Simulation summary

With PET-OMAD-S (machine-learned potential), we obtain for monoclinic InRhCu<sub>10</sub> (space group Cm, no. 8) a V/N of 12.3 A^3/atom.
With DFT-PBEsol, we obtain for BaPt2Zn4 (space group P42/mnm) a V/N of 18.0 A^3/atom.
Calculations on tetragonal TiPd<sub>3</sub> (space group I4/mmm, no. 139) with DFT-PBEsol yield a V/N of 14.5 A^3/atom. Measurements on TiPd3 (Pm-3m) find a volume of 13.94 Å³/atom (diffraction).
With r²SCAN+D3(BJ), we obtain for orthorhombic MgZn<sub>2</sub>S<sub>2</sub>Se (space group Imm2, no. 44) a V/N of 21.3 A^3/atom.